DFT results

- CuO (copper oxide) (space group P42/mmc, tetragonal), on the lattice of AgO: DFT (LDA) (remark: without LO-TO splitting) highest Γ-point phonon frequency 347 1/cm [observed: unstrained CuO (monoclinic tenorite, C2/c): highest zone-centre phonon 633.5 cm⁻¹ (powder, in situ Raman)]
- Li5NCl2 (space group R-3m, rhombohedral): r²SCAN+D3(BJ)-ATM calculated band gap 2.53 eV
- cubic perovskite CdCsF3, +1% biaxial strain in the (001) plane: DFT-PBEsol energy difference ΔE with respect to the unstrained lattice 0.976 meV atom⁻¹, mean biaxial stress (tension positive) 1.166 GPa
- zinc-blende GaAs (space group F-43m), +0.75% biaxial strain in the (110) plane: DFT (LDA) energy difference ΔE with respect to the unstrained lattice 1.219 meV atom⁻¹, mean biaxial stress (tension positive) 1.169 GPa
- GeC (space group P-6m2, hexagonal): DFT-PBEsol (remark: doubtful) density of states N(E) averaged over approximately E_F ± 0.2 eV 0.384 states/eV per atom
- Li2TiTeO6 (space group Pmm2): DFT-PBE V/N 11.8 Å3/atom
- SnGeS4, ultrathin sheet, +1% uniaxial strain in its plane, at right angles to a shortest lattice vector: HSEsol calculated minimum direct band gap 1.959 eV
- GaInSTe (space group Pmn21, orthorhombic), +3% uniaxial strain along [100]: PET-OMAD-S (machine-learned potential) energy difference ΔE with respect to the unstrained lattice 3.151 meV atom⁻¹, uniaxial stress (tension positive) 1.297 GPa
- wurtzite MgSe: DFT-PBE isotropic shear modulus μ (Hill approximation) 15.89 GPa, VRH Young's modulus 42.69 GPa, elastic stiffness c11 68.44 GPa, elastic stiffness c12 37.44 GPa, elastic stiffness c13 31.79 GPa
- Co5Ni intermetallic (space group P2/m, monoclinic): DFT-PBEsol density of states N(E) averaged over approximately E_F ± 0.2 eV 1.095 states/eV per atom, degree of spin polarisation around E_F -72.40 %, maximum local spin moment 1.651 μ_B
- NiPt3SiGe3 (space group Pm, monoclinic): DFT-PBEsol density of states N(E) averaged over approximately E_F ± 0.2 eV 0.292 states/eV per atom
- NiSi (nickel silicide) (space group Pmmn, orthorhombic): DFT-PBE longest Si bond length in the first coordination shell 2.677 Å
- Nd3Cr2Si7 (neodymium chromium silicide) (space group R-3m, rhombohedral): DFT-PBE V/N 17.6 Å3/atom
- HfPd5 (space group F-43m): PET-OMat-S (machine-learned potential) V/N 16.5 Å3/atom
- MgPb2Zn3S6 (magnesium lead zinc sulfide) (space group P4/mmm, tetragonal), on the lattice of MgPb2Sn3S6: DFT (LDA) calculated band gap 0.00 eV
- ScInN2 (scandium indium nitride) (space group P-3m1, trigonal): PET-OMat-S (machine-learned potential) elastic stiffness c44 95.78 GPa
- HfC (hafnium carbide) (space group P63mc, hexagonal): DFT (r2SCAN) V/N 15.6 Å3/atom
- Cs2CuScCl6 (cesium copper scandium chloride) (space group P-3m1, trigonal): PBE0 calculated band gap 4.36 eV
- cubic perovskite SnCaO3 (space group Pm-3m, cubic), on the lattice of PbSnO3: r²SCAN0 calculated minimum direct band gap 5.228 eV
- SnPtS4 (tin platinum sulfide) (space group P-3m1, trigonal): PET-OMAD-S+D3(BJ) (machine-learned potential) (remark: doubtful: it relaxed to a cell whose proportions differ from the given one's by over 8%) elastic stiffness c44 29.22 GPa, polycrystalline Poisson's ratio ν (Hill average) 0.273
- TaW2MoSe8 (tantalum tungsten molybdenum selenide) (space group Pmm2, orthorhombic), +1% biaxial strain in the (010) plane: GFN1-xTB (tight binding) V/N 19.1 Å3/atom
- Ca3Sn2O7 (calcium tin oxide) (space group Cmcm, orthorhombic): MACE-MPA-0 (machine-learned potential) E_f -2.49 eV/atom
- Mn3Fe5 intermetallic (space group Cmm2, orthorhombic): MACE-MPA-0 (machine-learned potential) V/N 11.2 Å3/atom
- Ba2ZrTiO6 (barium zirconium titanium oxide) (space group Fm-3m, cubic), +1% uniaxial strain along [001]: optB88-vdW calculated minimum direct band gap 2.296 eV
- WMoTe4 (tungsten molybdenum telluride) (space group P-6m2, hexagonal): rev-vdW-DF2 electron effective mass m* 0.46 m₀
- Sr2TiRuO6 (strontium titanium ruthenium oxide) (space group P4/mmm, tetragonal): DFT-PBE V/N 12.3 Å3/atom
- HfWSSe3 (space group P3m1, trigonal), on the lattice of WMoSSe3: rev-vdW-DF2 density of states N(E) averaged over approximately E_F ± 0.2 eV 0.332 states/eV per atom
- CaFeF4 (space group I4/mcm), +2.4% biaxial strain in the (001) plane, other dimensions held: MACE-MPA-0 (machine-learned potential) energy difference ΔE with respect to the unstrained lattice 6.257 meV atom⁻¹, mean biaxial stress (tension positive) 2.992 GPa
- HfZr3O8 (hafnium zirconium oxide) (space group Amm2, orthorhombic), -0.75% biaxial strain in the (001) plane: HSE06@PBE calculated minimum direct band gap 6.279 eV
- TiNb3Cu6Al2 intermetallic (space group P-3m1, trigonal): DFT-PBE density of states N(E) averaged over approximately E_F ± 0.4 eV 0.732 states/eV per atom
- CsCl-type GaRu: DFT-PBEsol density 10.60 g cm⁻³, average nearest-neighbor distance 2.590 Å, a 2.991 Å, ⟨d_NN⟩ (Ga site, 8-fold coordination) 2.590 Å [observed: a = 3.01 Å (CsCl type)]
- antiperovskite MgCNi3, +1.6% uniaxial strain along [001], other dimensions held: LAK density of states N(E) averaged over approximately E_F ± 0.2 eV 0.880 states/eV per atom